[DFT-PBEsol] rhombohedral ordered In₀.₅Al₀.₅P₀.₅As₀.₅ (R3m, #160): volume per atom = 24.1 Å³/atom
[MACE-MPA-0 (machine-learned potential)] NaAgO (F-43m): volume per atom = 15.7 Å³/atom [measured: NaAgO (I-4m2): volume 17.37 Å³/atom (diffraction)]
[MACE-MPA-0 (machine-learned potential)] Cu2O (Pn-3m), -2% uniaxial strain along [110]: volume per atom = 13.2 Å³/atom [measured: unstrained Cu2O (Pn-3m): volume 12.96 Å³/atom (diffraction)]
[PET-OMAD-S (machine-learned potential)] tetragonal ordered In₀.₅Al₀.₅N (I4̄2d, #122): volume per atom = 12.7 Å³/atom
[rigid-ion Morse (force field)] monoclinic O₄SiTi (P2, #3): volume per atom = 15.5 Å³/atom
[DFT-PBE] Ta4ZrCN4 (R3m), at 7.5 GPa: volume per atom = 10.9 Å³/atom
[DFT-PBEsol] monoclinic ordered Si₀.₅Ge₂.₅N₄ (Pm, #6), +0.75% biaxial strain in the (010) plane: volume per atom = 12.3 Å³/atom
[MACE-MPA-0 (machine-learned potential)] trigonal InLiS₂ (P3m1, #156): volume per atom = 23.7 Å³/atom [measured: InLiS2 (Pna21): volume 22.43 Å³/atom (diffraction)]